DFT results

We ran DFT (LDA) on tetragonal YNbO4 in I41/a and found that its volume is 11.8 Å³ per atom. In the lab, YNbO4 (C2/c) shows a volume of 12.22 Å³/atom (diffraction).
We ran hybrid DFT (HSE06) on thortveitite-type Ca2As2O7 in C2/m and found that its volume is 14.5 Å³ per atom.